DFT results

1. Pb6SSe5 (#8): revTPSS (remark: doubtful: it includes the strain energy of another functional's geometry) ΔHf -0.4 eV atom⁻¹
2. rock-salt TaC: PBEsol cell volume per atom 11 Å^3/atom; vs experimental value: volume = 11.04 Å³/atom (diffraction)
3. ordered Zr0.5Hf0.5Si (#59): PBEsol computed energy gap 0.0 eV
4. RbZn4As3 (rubidium zinc arsenide) (#123), +1.5% (001) biaxial strain, out-of-plane dimension fixed: PET-OMat-S (machine-learned potential) softest optical mode frequency at q = 0 (negative if unstable) 34.96 cm^-1